First-principles data

cubic gallium monoarsenide (110), 4.1 Å thick layer | DFT (PBE) | surface energy 0.44 J m-2; vs lab value: surface energy 0.86 J/m² (zinc-blende, (110) face)
zirconium(IV) selenide (P63/mmc), 2D form, thickness 1 layer | DFT (LDA) | theoretical lowest direct band-gap energy E_dir 1.016 eV; vs lab value: bulk ZrSe2 (P-3m1): smallest direct gap 1.61 eV
triiron silicide (Fm-3m) | DFT (PBEsol) | D(E) averaged from about 0.2 eV below to about 0.2 eV above EF 0.828 states/eV per atom | Fermi velocity averaged over the Fermi surface 2.273 10⁵ m/s | electron spin polarization in an energy window around EF 3.57 % | largest atomic spin magnetic moment 2.464 μ_B; vs lab value: ordered moment 2.4 μB (for Fe)
ordered Hf0.5Zr0.5 (11-20) (P-6m2), 6.4 Å thick layer | DFT (LDA) | work function Φ 2.84 eV
PtTe2 (P-3m1) | DFT (PBEsol) | D(E) averaged from about 0.2 eV below to about 0.2 eV above EF 0.419 states/eV per atom
Hg3SeTe2 (11-20) (P3m1), 4.5 Å thick layer | DFT (PBEsol) | ionisation energy 5.12 eV
α-copper indium selenide, point defect Ti_In, 1 of 8 replaced | DFT (PBEsol) | unit-cell parameter a 5.746 angstrom | c lattice constant 11.55 angstrom | average bond length at the dopant site (4 nearest neighbors) 2.469 angstrom | relative change in volume per atom -1.061 %
α-gallia (0001) (R-3c), 9.0 Å thick layer | HSE06@PBE | ionisation energy 8.28 eV
Bi2Sb4Se2Te7 (P1) | PBE0 | theoretical maximum bandgap in the neighbourhood of the Fermi energy 0.946 eV | theoretical occupied-unoccupied gap 0.946 eV
Bi3FeNi2S8 (R-3m) | hybrid DFT (HSE06) (remark: doubtful) | largest atomic spin magnetic moment 3.853 μ_B
TiPdSi2 (Pmn21), (100) surface, 7.8 Å film | DFT (PBE) | average nearest-neighbor distance ⟨dNN⟩ 2.504 angstrom | film thickness (nucleus to nucleus) 6.147 angstrom | minimum interatomic distance 2.400 angstrom
Pt2GeSi (Pmma), (100) surface, 7.3 Å film | DFT (LDA) (remark: doubtful: it includes the strain energy of another functional's geometry) | surface energy 0.94 J m-2